Fe3NiN in Pm-3m by GGA-PBE → largest site-resolved magnetic moment 2.21 Bohr magnetons, J_s 1.73 T, spin polarization ratio at the Fermi energy (absolute value) 60 %, energy of the lowest non-ferromagnetic order relative to the ferromagnetic state 75 meV per magnetic atom; vs measured: saturation moment per atom = 1.44 μB
Hf2Ta3C3N2 in I4/mmm by r²SCAN → modulus of rigidity 199 GPa
Ba5In4Te4S7 in Imm2 by r²SCAN+rVV10 → E_form -1.57 eV per atom
Tl2Fe5O9 in P-3m1 by r²SCAN → magnetic moment per atom 0.00 μ_B/atom
EuTiO3(OH) in C2/m by r²SCAN → calculated smallest valence-to-conduction band separation at the same k-point 0.57 eV
Fr2Rb2OBr2 in I4/mmm by r²SCAN → calculated density 4.67 g/cm^3, formation energy with respect to competing phases 1 meV atom⁻¹
Li5Tl2 in R-3m by GGA-PBE → mean atomic volume 18.9 Å^3/atom; vs measured: volume = 18.71 Å³/atom (diffraction)
MgFeCrO4 in Imma by r²SCAN+U → calculated smallest valence-to-conduction band separation at the same k-point 1.63 eV
inverse spinel MgCo2O4 in Imma by r²SCAN → calculated density 5.06 g/cm^3, formation energy with respect to competing phases 98 meV atom⁻¹, cohesive energy per atom 4.96 eV per atom
SrHgSn in P63mc by r²SCAN → mean atomic volume 29.3 Å^3/atom
Rb2BeF4 in Fd-3m by GGA-PBE → calculated density 3.49 g/cm^3, formation energy with respect to competing phases 179 meV atom⁻¹, cohesive energy per atom 4.29 eV per atom
Nb(BO3)(TeO3) in P3 by HSE06 → mean atomic volume 13.4 Å^3/atom